compound	symmetry	method	remark	result	lab value
ordered Ba₀.₅Sr₀.₅TiO₃	Fm-3m, No. 225	PBEsol	-	mean electronic relative permittivity 6.579; long-wavelength refractive index (mean over directions) 2.565; birefringence (extraordinary less ordinary index) 0.000	Ba0.5Sr0.5TiO3 (alloy, Pm-3m): electronic permittivity 5.72 (298 K, square of refractive index, film deposited at 40% OMR, refractive index squared), refractive index 2.37 (film, at 600 nm, 298 K)
wurtzite BP	P6₃mc, No. 186	PBEsol	doubtful	mean electronic relative permittivity 9.260; long-wavelength refractive index (mean over directions) 3.043	BP (F-43m): refractive index 2.98 (single crystal, Brewster angle at 778 nm); BP (zincblende, F-43m): electronic permittivity 8.6
Au₂AgNaF₈	I422, No. 97	PBEsol	-	mean electronic relative permittivity 3.672; long-wavelength refractive index (mean over directions) 1.916	-
ordered CuIn₀.₅Al₀.₅O₂	P2/m, No. 10	LDA	-	mean electronic relative permittivity 5.422; long-wavelength refractive index (mean over directions) 2.329	-
Sc2Ti2O7	C2/m	PBEsol	-	mean electronic relative permittivity 4.673; long-wavelength refractive index (mean over directions) 2.162	-
Zr2TiSnO8	I-4m2	PBE	-	mean electronic relative permittivity 5.055; long-wavelength refractive index (mean over directions) 2.248; birefringence (extraordinary less ordinary index) 0.176	-
ZrHf₂S₄Se₂	C2/m, No. 12	PBE+D3(BJ)	doubtful	mean electronic relative permittivity 10.60; long-wavelength refractive index (mean over directions) 3.255	-
SnMgO₃	C2/m, No. 12	PBE	-	mean electronic relative permittivity 3.833; long-wavelength refractive index (mean over directions) 1.958	-
ReCsN₂F₂	C2/c, No. 15	PBEsol	doubtful	mean electronic relative permittivity 5.878	-
ordered ZnTe₀.₂₅S₀.₅Se₀.₂₅	Pm, No. 6	PBEsol	doubtful	mean electronic relative permittivity 7.432; long-wavelength refractive index (mean over directions) 2.726	-
BiSbBr₆	C2, No. 5	PBE+D3(BJ)	-	mean electronic relative permittivity 5.038	-
Lu2TaNbO8	P2	PBEsol	-	mean electronic relative permittivity 4.988; long-wavelength refractive index (mean over directions) 2.233	-